Simulation summary

Within DFT-r2SCAN, the (110) face of WFe$_{2}$ (No. 139) is found to have a surface energy of 2.94 J m-2. Experiment gives CrSe (P63/mmc) an ordered moment of 2.9 μB (powder, for Cr, in the basal plane, neutron diffraction). Within DFT-r2SCAN, NiAs-type chromium monoselenide is found to have a site magnetic moment (max.) of 3.71 μB, a volume magnetization μ$_{0M}$ of 1.21 T, a magnitude of the spin polarization at the Fermi level of 100 % and a min(E$_{non}$-FM) − E$_{FM}$ of 28.4 meV per magnetic atom. Within DFT-HSE06, calcium ferrite-type CaAl$_{2}$O$_{4}$ (No. 62) is found to have a theoretical band gap E$_{g}$ of 6.75 eV. Within DFT-r2SCAN, Fe$_{2}$Co$_{3}$Ga (No. 164) is found to have a bulk modulus K of 208 GPa.